DFT results

1. hexagonal WP (tungsten monophosphide) (P-6m2): GGA-PBEsol volume 14.3 Å3/atom [experiment: WP (Pnma): volume = 14.39 Å³/atom (diffraction)]
2. L10 NiFe (P4/mmm): EAM (force field) volume 10.3 Å3/atom [experiment: volume = 11.49 Å³/atom (diffraction)]
3. CdZnS2 (P-4m2): PET-MAD-S 1.6 (machine-learned potential) volume 22.3 Å3/atom
4. kagome LuMn6Sn6 (P6/mmm): GGA-PBEsol volume 16.8 Å3/atom
5. tetragonal Ni3Hg2Ga (P4/mmm), -0.75% uniaxial deformation along [110]: PET-OMat-S (machine-learned potential) volume 14.6 Å3/atom
6. ζ-Fe2N-type tungsten hemicarbide: PET-OMat-S (machine-learned potential) volume 12.7 Å3/atom
7. tetragonal EuHg2Cd2 (P42/mnm): PBE+U volume 27.3 Å3/atom
8. B2 PdAl (Pm-3m): revPBE volume 14.8 Å3/atom
9. rhombohedral Ag4Rh2HgSi (R3m): PET-OMAD-S (machine-learned potential) volume 15.6 Å3/atom
10. monoclinic RbInBr4 (P21/c): GGA-PBEsol volume 34.2 Å3/atom
11. HgZnTe2 (P63mc): MACE-MPA-0+D3(BJ) (machine-learned potential) volume 31.8 Å3/atom
12. monoclinic CdSnO3 (cadmium metastannate) (C2/m), biaxial ε_∥ = -1.6%, (100) plane: MACE-MPA-0 (machine-learned potential) volume 13.8 Å3/atom
13. orthorhombic Ti2SiGe3 (C2221): GGA-PBE volume 15.8 Å3/atom
14. hexagonal Ti2Ga (P63/mmc): GGA-PBE volume 16.2 Å3/atom [experiment: volume = 16.15 Å³/atom (diffraction)]
15. orthorhombic TiTaNbRu3 (Pmm2), biaxial ε_∥ = -2.25%, (001) plane: PET-OMAD-S (machine-learned potential) volume 14.8 Å3/atom
16. PbSnOCl2 (Pmmn): GGA-PBEsol volume 22.4 Å3/atom
17. trigonal K2PtC2 (P-3m1): GGA-PBE volume 24.6 Å3/atom
18. Mg2SnSe3 (Immm): GGA-PBE volume 23.5 Å3/atom
19. orthorhombic Sr2Cu2SiGe (Pmm2), biaxial ε_∥ = -2%, (001) plane: PET-MAD-S 1.6 (machine-learned potential) volume 22.5 Å3/atom
20. orthorhombic MgHg2ZnTe4 (Pmm2): GGA-PBEsol volume 32.6 Å3/atom
21. rhombohedral Ga5Al2P2As5 (R3m), -1.5% uniaxial deformation along [1-100]: PET-MAD-S 1.6+D3(BJ) (machine-learned potential) volume 21.6 Å3/atom
22. cubic barium titanium oxide (Pm-3m), pressure: 6 GPa: rigid-ion Morse (force field) volume 12.4 Å3/atom [experiment: BaTiO3 (Pm-3m) at ambient pressure: volume = 12.86 Å³/atom (diffraction)]
23. hexagonal Cr3C2N (P-62m), biaxial ε_∥ = -0.8%, (0001) plane: PET-MAD-S 1.6 (machine-learned potential) volume 8.0 Å3/atom
24. Hf2VN3 (P21/m), no spin: GGA-PBEsol volume 10.5 Å3/atom